HSE06 predicts that Hf2Zr2P [P-3m1] has a computed electronic band gap of 0.00 eV.
WC predicts that galena (lead(II) sulfide) (-2% biaxial strain in the (111) plane) has a lowest zone-centre optic mode frequency (negative when imaginary) of 89.99 cm-1.
PET-OMat-S (machine-learned potential) gives Cd8S3SeTe4 [P3m1] a compression modulus of 41 GPa.
PBEsol predicts that AlAgCl3Br [P1] has a lowest zone-centre optic mode frequency (negative when imaginary) of 26.98 cm-1, an average ε_∞ of 2.961 and a static refractive index n(0) averaged over directions of 1.721.
HSE06 predicts that GaPtCoTi [I-4m2] has a computed electronic band gap of 0.00 eV.
r2SCAN gives W4VTa3 [Cmmm] a formation enthalpy of -0.05 eV/atom.
r2SCAN gives infinite-layer SrCuO2 [P4/mmm] (+0.8% biaxial strain in the (001) plane) a lowest zone-centre optic mode frequency (negative when imaginary) of 151.3 cm-1.
HSE06 gives zinc-blende ZnSe [F-43m] a cell volume per atom of 23.2 Å3/atom. When it is measured, the volume is 22.76 Å³/atom (diffraction).
PET-OMAD-S (machine-learned potential) gives AlPtSi [F-43m] a Voigt–Reuss–Hill shear modulus of 34.83 GPa, an E_VRH of 96.80 GPa, a single-crystal elastic constant C11 of 173.8 GPa, a single-crystal elastic constant C12 of 132.0 GPa, a single-crystal elastic constant C44 of 49.09 GPa and an isotropic Poisson ratio (VRH) of 0.390.
PBEsol predicts that SrBaAg2Sb2 [P-4m2] (on the lattice of Na2BaSrSb2) has a computed electronic band gap of 0.15 eV.
PBEsol predicts that AlNbO4 (aluminum niobate) [P21212] has a cell volume per atom of 10.1 Å3/atom.
PBEsol predicts that SnRh3 [I4/mmm] has a cell volume per atom of 14.9 Å3/atom.
PET-OMat-S (machine-learned potential) predicts that NiCoZrSi2 [I-4m2] has a compression modulus of 167 GPa.
LDA predicts that Pb3PtSr [I4mm] (at 5 GPa) has a computed electronic band gap of 0.00 eV.
mBEEF predicts that LuNbO4 (lutetium niobate) [P4/nbm] (remark: doubtful) has a hole effective mass m_h* harmonically averaged over directions of 1.972 m₀.
LDA predicts that BiPt2Sc2Sb [P-4m2] has a cell volume per atom of 21.0 Å3/atom.
optB86b-vdW gives infinite-layer CuCaO2 (-0.8% biaxial strain in the (110) plane) a cell volume per atom of 11.5 Å3/atom.
r2SCAN gives MgYPt2Si2 [P-3m1] an electronic DOS in a window of about ±0.2 eV centered on the Fermi energy of 0.348 states/eV per atom, an unscreened plasma energy averaged over polarisation directions of 5.448 eV, an in-plane Drude plasma frequency of 6.162 eV, an intraband plasma energy for polarisation parallel to the c axis of 3.619 eV, a ρ × λ (directional average) of 12.90 10⁻¹⁶ Ω m² and a resistivity–mean free path product in the basal plane of 10.54 10⁻¹⁶ Ω m².
r2SCAN predicts that Cr3Ta4 [P6/mmm] (+1.2% uniaxial strain along [0001]) has an electronic DOS in a window of about ±0.2 eV centered on the Fermi energy of 0.698 states/eV per atom, a strain energy per atom of 2.209 meV per atom and a longitudinal stress in uniaxial tension (+) or compression (−) of 3.886 GPa.
PBEsol predicts that AgMgI3 [R-3] has a lowest zone-centre optic mode frequency (negative when imaginary) of 27.73 cm-1, an average ε_∞ of 4.833, a static refractive index n(0) averaged over directions of 2.199 and a refractive index difference n_e − n_o of -0.255.
PET-MAD-S 1.6 (machine-learned potential) gives LiCaZnF6 [P312] (remark: without LO-TO splitting) a highest-frequency Γ mode without LO–TO splitting of 470 cm-1.
HSE06 predicts that ZnAg2SiO4 [Pc] (-1.5% biaxial strain in the (001) plane) has a cell volume per atom of 13.0 Å3/atom. Experiment gives unstrained ZnAg2SiO4 (Pc) a volume of 12.98 Å³/atom (diffraction).
r2SCAN predicts that hexagonal diplatinum silicide has a lowest zone-centre optic mode frequency (negative when imaginary) of -44.63 cm-1.
HSE12s predicts that Sn3S2Se4 [P-3m1] (+4.5% biaxial strain in the (0001) plane) has a computed electronic band gap of 1.22 eV.